DFT results

[r2SCAN+D4] Zn₂VN₃ (space group Cmc2₁, orthorhombic): volume = 11.3 Å³ per atom
[r2SCAN] Ti₃WC₄ (space group Pm3̄m, cubic): volume = 10.1 Å³ per atom
[r2SCAN] KCrSn2O6 (space group P63/mcm): volume = 16.2 Å³ per atom
[PBE] InAlF₄ (space group P3₂21, trigonal): volume = 24.6 Å³ per atom
[r2SCAN+U] MoO(PO₄) (space group P4/n, tetragonal): volume = 11.7 Å³ per atom; vs measured: MoO(PO4) (Cc): volume 12.23 Å³/atom (300 K, diffraction)
[r2SCAN] Na₂YSbS₄ (space group P2/m, monoclinic): volume = 22.8 Å³ per atom
[r2SCAN+rVV10] Cs₂LaLuO₄ (space group P3̄m1, trigonal): volume = 19.2 Å³ per atom
[r2SCAN] BiGaO₃ (space group Cm, monoclinic): volume = 13.1 Å³ per atom
[r2SCAN+rVV10] Cs₄SnF₆ (space group C2, monoclinic): volume = 27.4 Å³ per atom
[r2SCAN] Ti4NiCu (space group P4/mmm): volume = 14.8 Å³ per atom
[r2SCAN+rVV10] BaZr(BO3)2 (space group P63/m): volume = 13.0 Å³ per atom; vs measured: BaZr(BO3)2 (R3c): volume 13.07 Å³/atom (diffraction)
[r2SCAN+U] Mg4VO5 (space group I4/m): volume = 9.5 Å³ per atom
[r2SCAN] TlOCl (space group R3̄m, rhombohedral): volume = 19.6 Å³ per atom
[r2SCAN] Ca2VO4 (space group Cmce): volume = 11.8 Å³ per atom
[r2SCAN+U] VBO4 (space group I-4), no spin: volume = 13.9 Å³ per atom
[PBE] NaTl₂RhF₆ (space group Fm3̄m, cubic): volume = 16.3 Å³ per atom; vs measured: volume 15.49 Å³/atom (diffraction)
[PBE] Li₂NiN (space group P6/mmm, hexagonal): volume = 11.0 Å³ per atom
[r2SCAN] Cu3Au-type NbIr₃: volume = 14.8 Å³ per atom; vs measured: volume 14.75 Å³/atom (diffraction)
[r2SCAN+U] Al3CrO6 (space group R-3): volume = 8.8 Å³ per atom
[r2SCAN] K₂LiAlAs₂ (space group Ibam, orthorhombic): volume = 24.8 Å³ per atom
[r2SCAN+rVV10] Li₃B₂Cl₉ (space group C2, monoclinic): volume = 21.0 Å³ per atom
[r2SCAN] MnFeS₂ (space group I4̄2d, tetragonal): volume = 20.1 Å³ per atom
[PBE] BiSBr (space group Pnma, orthorhombic): volume = 32.0 Å³ per atom
[r2SCAN] La₃Pt₄Ge₄ (space group P4̄m2, tetragonal): volume = 21.4 Å³ per atom
[r2SCAN] LiMgPdSn-type VFeCoAl: volume = 11.8 Å³ per atom
[PBE] LuOCl (space group R3̄m, rhombohedral): volume = 20.6 Å³ per atom
[PBE] Ti₃Co₅Ga₃ (space group P3m1, trigonal): volume = 13.1 Å³ per atom
[PBE] Sc₇BCl₁₂ (space group R3̄, rhombohedral): volume = 22.7 Å³ per atom; vs measured: volume 21.75 Å³/atom (diffraction)
[r2SCAN+U] FeAsO₄ (space group I4̄, tetragonal): volume = 17.8 Å³ per atom; vs measured: FeAsO4 (P21/c): volume 12.36 Å³/atom (diffraction)
[r2SCAN+rVV10] NaSbS2 (space group C2): volume = 23.4 Å³ per atom; vs measured: NaSbS2 (P-1): volume 23.95 Å³/atom (diffraction)
[r2SCAN] MgS₂O₇ (space group P1̄, triclinic): volume = 13.5 Å³ per atom
[r2SCAN+rVV10] Ba₃GeSe (space group Cmcm, orthorhombic): volume = 40.1 Å³ per atom